{"compound": "ordered K₀.₅Rb₀.₅TlO", "space_group": "No. 8", "method": "MACE-MPA-0 (machine-learned potential)", "volume [Å³/atom]": 25.7}
{"compound": "ordered SrHg₂Al₀.₅In₀.₅Si", "space_group": "No. 5", "method": "r2SCAN", "volume [Å³/atom]": 24.0}
{"compound": "Ag-Mg-Bi compound AgMgBi", "space_group": "No. 12", "method": "PBEsol", "volume [Å³/atom]": 23.8}
{"compound": "VHfMoC₃ (vanadium hafnium molybdenum carbide)", "space_group": "No. 164", "method": "PBEsol", "volume [Å³/atom]": 10.3}
{"compound": "Ti-Cu compound TiCu₃", "space_group": "No. 59", "system": "uniaxially strained by -3% along [010]", "method": "HSE06", "volume [Å³/atom]": 12.8}
{"compound": "RhPdZnIn", "space_group": "Cmm2", "method": "PBEsol", "volume [Å³/atom]": 15.0}
{"compound": "CaMgS₂ (calcium magnesium sulfide)", "space_group": "No. 63", "method": "LDA", "volume [Å³/atom]": 21.0}
{"compound": "Ag₂ScF₅ (silver scandium fluoride)", "space_group": "No. 71", "system": "external pressure of 3 GPa", "method": "r2SCAN", "volume [Å³/atom]": 13.7}
{"compound": "ScGa₂N₃ (scandium gallium nitride)", "space_group": "No. 44", "method": "PBEsol", "volume [Å³/atom]": 12.3}
{"compound": "ordered Hf₀.₅Zr₀.₅Se₂", "space_group": "No. 12", "method": "r2SCAN+rVV10", "volume [Å³/atom]": 25.4}
{"compound": "SrPtO3", "space_group": "Imma", "method": "HSE06", "volume [Å³/atom]": 12.3}
{"compound": "ordered Hg₀.₃₇₅Zn₀.₆₂₅S₀.₈₇₅Se₀.₁₂₅", "space_group": "No. 156", "method": "r2SCAN", "volume [Å³/atom]": 22.2}
{"compound": "Cd₅ZnS₆ (cadmium zinc sulfide)", "space_group": "No. 156", "method": "r2SCAN", "volume [Å³/atom]": 24.4}
{"compound": "magnesium selenide (MgSe)", "space_group": "No. 11", "system": "external pressure of 1.5 GPa", "method": "LDA", "volume [Å³/atom]": 22.0}
{"compound": "Mg-Ir-Ga compound MgIr₂Ga", "space_group": "No. 123", "method": "PET-OMAD-S (machine-learned potential)", "volume [Å³/atom]": 14.0}
{"compound": "PdPtF₆ (palladium platinum fluoride)", "space_group": "No. 148", "system": "uniaxially strained by -1% along [0001]", "method": "PBEsol", "volume [Å³/atom]": 13.4, "experiment": "unstrained PdPtF6 (R-3): volume 13.11 Å³/atom (diffraction)"}
{"compound": "beta-lutetium pyrosilicate", "system": "external pressure of 16 GPa", "method": "PET-OMat-S (machine-learned potential)", "volume [Å³/atom]": 11.5, "experiment": "Lu2Si2O7 (C2/m) at ambient pressure: volume 12.51 Å³/atom (293 K, diffraction)"}
{"compound": "Zr-Ni-Cu-Al compound ZrNiCuAl", "space_group": "No. 216", "method": "PBEsol", "volume [Å³/atom]": 14.3}
{"compound": "RuAgCu2", "space_group": "Pmm2", "method": "LDA", "volume [Å³/atom]": 13.0}
{"compound": "ordered Zn₀.₅Cd₀.₅Te", "space_group": "No. 115", "system": "1/1 SL", "method": "r2SCAN", "volume [Å³/atom]": 31.8}
{"compound": "C15 ZrCr₂", "method": "OFR2", "volume [Å³/atom]": 14.6, "experiment": "volume 15.65 Å³/atom (diffraction)"}
{"compound": "MoPt4", "space_group": "I4/m", "method": "LDA", "volume [Å³/atom]": 14.8}
{"compound": "Ba-Ni-Sn compound BaNiSn₂", "space_group": "No. 166", "method": "MACE-MPA-0 (machine-learned potential)", "volume [Å³/atom]": 27.1}
{"compound": "ordered Hf₀.₅Zr₀.₅PdCuAl", "space_group": "No. 115", "method": "PBEsol", "volume [Å³/atom]": 15.4}
{"compound": "Ca-La-Ir compound CaLa₂Ir", "space_group": "No. 160", "method": "SOGGA", "volume [Å³/atom]": 35.3}
{"compound": "Nb-Ru-Sn compound Nb₆RuSn", "space_group": "No. 200", "method": "LDA", "volume [Å³/atom]": 17.0}
{"compound": "Ti2Sn", "space_group": "P63/mmc", "system": "at 8 GPa", "method": "r2SCAN+SOC", "volume [Å³/atom]": 17.1, "experiment": "Ti2Sn (P63/mmc) at ambient pressure: volume 17.81 Å³/atom (diffraction)"}
{"compound": "Ag-Cu compound AgCu", "space_group": "No. 123", "method": "PET-OMAD-S (machine-learned potential)", "volume [Å³/atom]": 14.0}
{"compound": "orthorhombic zinc germanium nitride", "space_group": "No. 33", "method": "PET-MAD-S 1.6 (machine-learned potential)", "volume [Å³/atom]": 11.3, "experiment": "volume 11.40 Å³/atom (diffraction)"}
{"compound": "K₂Cd₂OSe₂", "space_group": "No. 12", "system": "-1.5% equibiaxial strain in (010)", "method": "HSE06", "volume [Å³/atom]": 25.3}
{"compound": "TiMoGe₂Si₂", "space_group": "No. 38", "system": "uniaxially strained by +1% along [001]", "method": "SOGGA", "volume [Å³/atom]": 14.3}
{"compound": "Cs₃Au₂I (cesium gold iodide)", "space_group": "No. 71", "system": "uniaxially strained by -3% along [001]", "method": "PET-OMat-S (machine-learned potential)", "volume [Å³/atom]": 54.2}